In the lab, unstrained BP (zincblende, F-43m) shows an electron mass of 0.67 m_e (300 K). With SCAN, we obtain for wurtzite boron phosphide (+1% biaxial strain in the (0001) plane, other dimensions held) a m$_e$* of 0.34 m₀.
Calculations on Ge4 La1 Ni2 Pr1 [Immm] with DFT-PBE yield a formation enthalpy of -0.70 eV per atom.
With r2SCAN+rVV10, we obtain for SnGe3Se2Te2 [Pm] (-1.5% biaxial strain in the (001) plane) a calculated bandgap of 0.15 eV.
With EAM (force field), we obtain for Au1 Pd1 [R$\bar{3}$m] (+1.6% biaxial strain in the (0001) plane) a mean atomic volume of 16.1 Å3/atom.
Calculations on Mo1 N2 Nb1 [P$\bar{6}$m2] with PET-OMAD-S (machine-learned potential) yield a Hill-averaged shear modulus G$_H$ of 159.3 GPa, a Hill-averaged Young's modulus of 409.1 GPa, an elastic stiffness c11 of 500.9 GPa, an elastic stiffness c12 of 193.5 GPa, an elastic stiffness c13 of 212.6 GPa and an elastic stiffness c33 of 614.1 GPa.
Calculations on CdZn3SSe3 [R3m] with DFT-PBEsol yield a cell length a of 8.025 angstrom, a cell parameter along the c axis of 9.868 angstrom, a calculated density of 5.227 g/cm3 and an average nearest-neighbor distance of 2.409 angstrom.
With DFT-PBEsol, we obtain for praseodymium(III) oxide [P$\bar{3}$m1] (-1% uniaxial strain along [0001]) a net magnetic moment μ of 0.80 μ_B/atom.
With DFT-PBE, we obtain for BaSr2Hf3O9 [P-3m1] a calculated bandgap of 3.71 eV.
With GFN1-xTB (tight binding), we obtain for CoNiSi4 [R-3m] (+1.5% uniaxial strain along [11-20]) a strain-induced change in total energy of 0.957 meV per atom and a uniaxial stress (tension positive) of 1.414 GPa.
With DFT-HSE06, we obtain for HfZrO4 [P21] a calculated bandgap of 5.74 eV.
With DFT-PBEsol, we obtain for a sheet of GeSe (+0.75% uniaxial strain along a shortest lattice vector) a calculated direct band gap of 0.881 eV.
With PET-OMat-S (machine-learned potential), we obtain for C2 W1 Zr1 [P$\bar{6}$m2] (remark: without LO-TO splitting) a maximum zone-center phonon frequency (no LO-TO splitting) of 683 cm^-1.
In the lab, KF (Fm-3m) shows a volume of 19.11 Å³/atom (diffraction). With PBEsol+SOC, we obtain for rock-salt potassium fluoride a mean atomic volume of 18.7 Å3/atom.
With SevenNet-l3i5 (machine-learned potential), we obtain for Ag4 Ga1 Si1 V2 [R$\bar{3}$m] a mean atomic volume of 16.4 Å3/atom.
With HSE06@PBE, we obtain for Li2 Nb1 O6 Ta1 [R3] (+1% uniaxial strain along [0001]) a calculated direct band gap of 5.481 eV.
Calculations on La1 Lu1 O7 Si2 [C2] with PBE0@PBE yield a calculated bandgap of 7.45 eV.
With DFT-PBE, we obtain for Al1 As1 In2 Sb2 [Imm2] (-3% biaxial strain in the (001) plane) a cell length a of 4.337 angstrom, a cell parameter along the b axis of 4.376 angstrom, a cell parameter along the c axis of 19.53 angstrom, a calculated density of 5.152 g/cm3, an average nearest-neighbor distance of 2.677 angstrom and a smallest first-neighbour distance of arsenic of 2.543 angstrom.
Calculations on Al1 Li2 Ti1 [Fm$\bar{3}$m] with MACE-MPA-0 (machine-learned potential) yield a lowest optical-branch frequency at the BZ center (negative for an imaginary mode) of 199.1 cm^-1.
With PW91, we obtain for Ge1 Sn1 [Pmma] (+2.25% shear strain between [100] and [010]) (remark: doubtful) an electronic density of states near the Fermi level (within about 0.2 eV) of 0.121 states/eV per atom.
In experiments on SnO (tetragonal, PbO (red) type, P4/nmm), the density is 6.25 g/cm³. Calculations on tin monoxide [Pmn2$_1$] with rVV10 yield a cell length a of 3.409 angstrom, a cell parameter along the b axis of 5.887 angstrom, a cell parameter along the c axis of 3.927 angstrom, a calculated density of 5.676 g/cm3, an average nearest-neighbor distance of 2.167 angstrom and a smallest first-neighbour distance of oxygen of 2.167 angstrom.
Calculations on Co2 Nb1 Si2 Ti1 [P2$_1$/m] with DFT-PBE yield a calculated density of 6.590 g/cm3, an average nearest-neighbor distance of 2.396 angstrom, a cell length a of 6.189 angstrom, a cell parameter along the b axis of 3.677 angstrom, a cell parameter along the c axis of 6.971 angstrom and a conventional unit cell angle β of 90.00 degrees.
Calculations on BaCdAsF [P4/nmm] (+2% uniaxial strain along [001]) with DFT-PBEsol (remark: without LO-TO splitting) yield a maximum zone-center phonon frequency (no LO-TO splitting) of 249 cm^-1.
With DFT-PBEsol, we obtain for Al1 La2 O6 Sc1 [P4/mmm] (at 7.5 GPa) a cell length a of 5.417 angstrom, a cell parameter along the c axis of 3.893 angstrom, a calculated density of 6.481 g/cm3, an average nearest-neighbor distance of 2.040 angstrom, a smallest first-neighbour distance of aluminum of 1.828 angstrom and a distance from Al to its farthest first-shell neighbor of 1.946 angstrom.
With GFN1-xTB (tight binding), we obtain for Ga2Al2P3As [Cm] (+1.5% uniaxial strain along [001]) a mean atomic volume of 22.2 Å3/atom.